Within HSE06, the (110) surface of tetragonal NbIr4Al5 (space group #123) (8.4 Å slab) is found to have a WF of 4.90 eV. Within LDA, the (010) surface of orthorhombic indium oxide (space group #60) (8.3 Å slab) is found to have a calculated electronic band gap of 0.33 eV. When bulk In2O3 (Ia-3) is measured, the optical gap is 3.7 eV. Within optPBE-vdW, the (11-20) surface of hexagonal RuCo3 (space group #187) (3.8 Å slab) is found to have a WF of 4.62 eV. Sn_i^0 in orthorhombic MgSn3Zn2O6 (space group #25) (pure-element reservoirs, 24-atom supercell) was studied in PET-MAD-S 1.6+D3(BJ) (machine-learned potential), where its defect formation energy equals 3.20 eV. tetragonal ordered CsKTe0.25Se0.75 (space group #107) was studied in HSE06, where its formation energy from the elements equals -1.17 eV atom⁻¹. Within HISS, cubic Nb4CoIr3Pb4 (space group #215) is found to have an electron effective mass m* of 1.26 m_e. Within HSE06, the (10-10) surface of hexagonal Sr3PtGa3Ge2 (space group #189) (6.2 Å slab) is found to have a DOS near EF (about ±0.2 eV) of 0.789 states/eV per atom. W_Ta in rhombohedral tantalum disulfide (space group #166) (1 of 8 replaced) was studied in r²SCAN+rVV10, where its DOS near EF (about ±0.4 eV) equals 0.453 states/eV per atom. Ni_Ag in monoclinic CsAgF3 (space group #12) (1 of 6 replaced) was studied in PBEsol, where its unit-cell edge length a equals 8.837 Å, its unit-cell parameter b equals 8.801 Å, its c lattice constant equals 4.339 Å, its mean distance between the dopant and its 6 nearest neighbours equals 1.859 Å and its ΔV_atom/V_atom equals -2.302 %. triclinic Zn5HgS6 (space group #1) was studied in PET-MAD-S 1.6+D3(BJ) (machine-learned potential), where its formation energy from the elements equals -0.77 eV atom⁻¹. Within HISS, the (11-20) surface of trigonal Zr3Ta2AlC2 (space group #156) (7.9 Å slab) (remark: doubtful: it includes the strain energy of another functional's geometry) is found to have a surface energy γ of 2.50 J/m2. Ga_Al (next to 1 As and 3 Sb) in orthorhombic ordered In0.25Al0.75As0.25Sb0.75 (space group #38) (1 of 12 replaced) was studied in HSE06 (remark: doubtful: it includes the strain energy of another functional's geometry), where its energy of substitution equals 0.16 eV. tetragonal CeRuSi3 (space group #107) was studied in r2SCAN, where its unit-cell edge length a equals 4.173 Å and its c lattice constant equals 9.951 Å. When it is measured, a = 4.216 Å (single crystal, 300 K, single-crystal X-ray diffraction). Within r²SCAN+D3(BJ), a 2D sheet of trigonal Ag2HfCl6 (space group #162) (2-layer-thick film) is found to have a calculated smallest direct gap of 3.096 eV. Rb4HCl2Br (space group P2/m) was studied in r2SCAN, where its unit-cell edge length a equals 8.089 Å, its unit-cell parameter b equals 4.674 Å and its c lattice constant equals 8.107 Å. Within optB88-vdW, P_Se^0 in rhombohedral CuGePSe (space group #160) (calculated in a cell of 28 atoms) is found to have a DOS near EF (about ±0.4 eV) of 0.228 states/eV per atom. Within r2SCAN, a neutral Hg vacancy (site 1 of 2) in Cd5Hg2Te7 (space group Cm) (42-atom cell) is found to have an average outward breathing displacement of the defect's nearest neighbours of -0.233 Å and a largest displacement magnitude among host-lattice atoms of 0.250 Å. Sc_In (site 2 of 2) in orthorhombic cadmium indium selenide (space group #42) (1 of 8 replaced) was studied in HSE06 (remark: doubtful: it includes the strain energy of another functional's geometry), where its energy of substitution equals -2.30 eV. Ga substituting for Si in chalcopyrite MgSiP2 (space group I-42d) (1 in 16) was studied in r2SCAN, where its unit-cell edge length a equals 5.736 Å, its c lattice constant equals 10.18 Å, its mean distance between the dopant and its 4 nearest neighbours equals 2.348 Å and its ΔV_atom/V_atom equals 0.392 %. rhombohedral Cu2Sb3 (space group #167) was studied in LDA (remark: doubtful: it includes the strain energy of another functional's geometry), where its formation energy from the elements equals 0.16 eV atom⁻¹. The (10-10) surface of Mn2Ga2Si (space group P-3m1) (10.4 Å film) was studied in HSEsol, where its DOS near EF (about ±0.2 eV) equals 0.288 states/eV per atom, its spin polarization near EF equals -4.57 % and its max. atomic spin moment ms equals 4.026 μB. monoclinic ordered Hf0.25Zr0.75CoZn (space group #8) was studied in r2SCAN, where its DOS near EF (about ±0.4 eV) equals 0.562 states/eV per atom and its energy of mixing ΔE_mix (reference states: ZrCoZn and HfCoZn, both in space group Cmcm) equals 0.872 meV per atom. The (110) surface of tetragonal ordered ScSe0.8S0.2 (space group #87) (12.0 Å slab) was studied in r2SCAN, where its DOS near EF (about ±0.2 eV) equals 0.485 states/eV per atom. Within r²SCAN+D3(BJ), V_Te^0 (site 1 of 3) in trigonal Hf2TaSe3Te3 (space group #156) (pure-element reservoirs, 36-atom supercell) is found to have a defect formation energy of 3.20 eV. monoclinic CZTS (space group #5) was studied in HSE06, where its calculated electronic band gap equals 1.48 eV. alpha-potassium octahydrotriborate was studied in HSE06, where its calculated widest gap in the density of states around EF equals 7.227 eV and its calculated energy separation between the highest filled and lowest empty states equals 7.227 eV. A neutral Si interstitial in RhSi2 (space group Cmce) (48-atom cell) was studied in r²SCAN+D3(BJ), where its DOS near EF (about ±0.4 eV) equals 0.246 states/eV per atom. Within r²SCAN+rVV10, a neutral In vacancy in TiCu9In2 (space group C2/m) (36-atom cell) is found to have a DOS near EF (about ±0.4 eV) of 0.499 states/eV per atom. Within rSCAN, V_Ti^0 (next to 1 Ir, 4 Rh and 9 Ti) in tetragonal Ti4IrRh (space group #123) (calculated in a cell of 24 atoms) is found to have a DOS near EF (about ±0.4 eV) of 0.777 states/eV per atom. triclinic In7PbO12 (space group #1) (pair arrangement: intermediate) was studied in r²SCAN+SOC (remark: doubtful: it includes the strain energy of another functional's geometry), where its pair association energy (negative favors association) equals -0.474 eV. Within vdW-DF2, cubic Mg4SeO3 (space group #221) (remark: doubtful: the cell and its end members may not have kept one structure) is found to have an energy of mixing ΔE_mix (reference states: MgO and MgSe, both in space group Fm-3m) of 517.2 meV per atom. Within r2SCAN, Au_Ru (site 3 of 5) in hexagonal Ru9Ir (space group #187) (2.78% Au doping) is found to have a unit-cell edge length a of 2.710 Å, a c lattice constant of 21.46 Å, a mean distance between the dopant and its 12 nearest neighbours of 2.715 Å and a ΔV_atom/V_atom of 0.619 %.